Task: estimate the HSE06 result for Y2In3Ga3N8 (P3m1, #156).
Answer: average volume per atom 14.5 Å^3/atom

Task: estimate the OFR2 result for Ga2PN (P4/mmm) (-1.2% biaxial strain in the (001) plane).
Answer: average volume per atom 13.0 Å^3/atom

As measured, VPt2 (Immm) has a volume of 14.39 Å³/atom (diffraction).
Task: estimate the HSE06 result for VPt2 (I4/mmm, #139).
Answer: average volume per atom 14.6 Å^3/atom

Q: What does SevenNet-l3i5 (machine-learned potential) give for Ba2SbAsO7 (Imma)?
A: The average volume per atom is 14.5 Å^3/atom.